Simulation summary

Formula & Symmetry & Case & Method & Remark & Result & experiment \\
\hline
B₃Si & Imma & Tl incorporated on the Si sublattice (site 1 of 2), substituted fraction x = 1/16 & HSE & doubtful: the cell isn't fully relaxed & calculated widest gap near the Fermi level 0.701 eV; calculated gap between filled and empty levels 0.701 eV; net spin moment of the cell 1 μB; largest spin moment on one atom 0.129 μB & undoped B3Si (Imma): band gap = 2.0 eV (diffuse reflectance) \\
B₂Ba₂CaSe₆ & C2/m & - & r²SCAN & - & formation energy -1.37 eV per atom & - \\
GeNi₅S₂ & I4/mmm & sheet, 1 ML & HSE & doubtful: it includes the strain energy of another functional's geometry & formation energy -0.35 eV per atom & - \\
In₂Mg & I4/mmm & - & GGA-PBEsol & - & lattice constant a 3.280 Å; lattice constant c 12.98 Å & - \\
PtNi2Cu3 & P3m1 & - & HSE & - & calculated band gap 0.00 eV & - \\
BrEuH & P4/nmm & S incorporated on the Br sublattice, substituted fraction x = 1/8 & GGA-PBEsol & - & net spin moment of the cell 55 μB; largest spin moment on one atom 6.685 μB & - \\
K₂Se₃Sn & P1̄ & neutral missing Sn atom, 36-atom supercell, referenced to the pure elements & HSE & - & formation energy 2.28 eV & - \\
SiAsS & - & neutral Si vacancy in a sheet, 36-atom cell & SG4 & - & calculated widest gap near the Fermi level 1.252 eV; calculated gap between filled and empty levels 0.437 eV & - \\